crystal; space group; case; measured; method; theoretical band gap E_g [eV]
Zn2SO4; P2/c, No. 13; (001) in-plane biaxial strain of +1.5%; -; PBE0@PBE; 4.2
ThCr2Si2-type BaPd2As2; I4/mmm; +3.6% biaxial strain in the (001) plane, other dimensions held; unstrained BaPd2As2 (I4/mmm): band gap 0 eV (a metal, no gap); revPBE; 0.0